formula	symmetry	measured	functional	average volume per atom [Å^3/atom]
InGa2AlP2N2	Pmm2	-	DFT-r2SCAN	16
Ti3TaNb2Mn3Ru3	Cmm2	-	SOGGA	14
In2SeBr4	I4/mmm	-	rev-vdW-DF2	35
Ga3PO7	R3m	volume = 10.98 Å³/atom (293 K, diffraction)	r²SCAN+rVV10	11
BaCuZnGa	R3m	-	DFT-HSE06	24
K2HSCl	P21/m	-	PET-MAD-S 1.6 (machine-learned potential)	26
Pt4AlGe3	Pm	-	DFT-PBEsol	16
c-BAs	-	volume = 13.63 Å³/atom (diffraction)	GFN1-xTB (tight binding)	13